Computed values

Within revPBE, SnWS2Te2 (space group Imm2) is found to have a calculated E_gap of 0.0 eV.
Al2GaInO6 (space group R3) was studied in rSCAN, where its calculated E_gap equals 3.8 eV.
PtLi2H4 (space group I4/mmm) was studied in PW91, where its calculated E_gap equals 1.8 eV.
A (110) slab of MgPb2SeTe2 (space group I4mm) (12.6 Å slab) was studied in PBE, where its calculated E_gap equals 0.6 eV.
A (001) slab of rock-salt NaH (21.6 Å slab) was studied in HSE06@PBE, where its calculated E_gap equals 4.1 eV.
MnLi6Cl8 (space group Fm-3m) was studied in LDA, where its calculated E_gap equals 1.7 eV.
CdMgSe2 (space group P3m1) was studied in PBEsol, where its calculated E_gap equals 1.2 eV.
Within PBEsol, a (11-20) slab of 2H-Si (slab thickness 15.3 Å, H-passivated) is found to have a calculated E_gap of 0.8 eV. When bulk Si (4-layer polytype, P63/mmc) is measured, the band gap is 1.2 eV (optical transmission).
Ruddlesden-Popper CdRb2Cl4 was studied in PBE+D3(BJ), where its calculated E_gap equals 3.3 eV.
Within vdW-DF-C09, a freestanding sheet of Sn3GeS4Se4 (space group P3m1) (2-layer) is found to have a calculated E_gap of 0.5 eV.
A freestanding sheet of CrSe2 was studied in HSE06, where its calculated E_gap equals 0.0 eV.
cubic perovskite TiSrO3 was studied in GW (G0W0@PBE), where its calculated E_gap equals 3.4 eV. Experimentally, it has a band gap of 3.2 eV (bulk).